marshite (CuI) | OFR2 | c33 60.2 GPa | c44 23.1 GPa | c66 23.1 GPa [experiment: C44 18.2 GPa (sphalerite)]
scheelite-type WPbO4, structure relaxed at the r²SCAN level | LC-ωPBE | computed lowest direct bandgap 9.57 eV [experiment: band gap 3.9 eV (scheelite)]
cubic double perovskite WMgBa2O6 | HSE06, corrected for spin-orbit coupling | computed lowest direct bandgap 4.46 eV
rock-salt YbS (space group Fm-3m) | revPBE+D3 (remark: without LO-TO splitting) | ω_max(Γ) 247 cm⁻¹ [experiment: zone-centre TO phonon 203 cm⁻¹ (77 K, IR)]
phenacite-type Ge3N4 | r²SCAN | V/N 12.4 Å3/atom
c-Hf3N4 | optB86b-vdW | computed lowest direct bandgap 1.08 eV [experiment: band gap 2.05 eV (soft X-ray absorption and emission spectroscopy)]
Cs2ZnGe3Te8 (space group P212121) | RPBE (remark: it relaxed far from the starting structure) | V/N 48.6 Å3/atom [experiment: volume 35.86 Å³/atom (293 K, diffraction)]
hP12-WB2 | r²SCAN | bulk elastic modulus 338 GPa [experiment: bulk modulus 349 GPa (powder, ultrasonic)]
SnSr2S3F2 (space group Pnma) | PBE | heat of formation -2.17 eV/atom
thio-LISICON Li4GeS4, structure relaxed at the r²SCAN level | G₀W₀@HSE06 | computed electronic band gap 4.77 eV [experiment: band gap 4.13 eV (orthorhombic)]
CrBr3 (space group R-3) | PBE | highest vibrational frequency at Γ including longitudinal-transverse optical splitting 295 cm⁻¹
zinc-blende BP | vdW-DF-cx | transverse optical phonon frequency at the Γ point 804 cm⁻¹ [experiment: zone-centre TO phonon 799 cm⁻¹ (zincblende, 298 K, Raman scattering)]
half-Heusler NiHoSb | rVV10 | a-axis length 6.380 Å [experiment: a = 6.262 Å (diffraction)]
Tl2CeP2S7 (space group P21/c) | r²SCAN+D4 | magnetization M 0.08 μB/atom
Ba4NaSb3O12 (space group Im-3m) | r²SCANh | electronic dielectric constant 3.81
α-Na2B4O7 | r²SCAN | V/N 11.2 Å3/atom [experiment: volume 11.34 Å³/atom (298 K, diffraction)]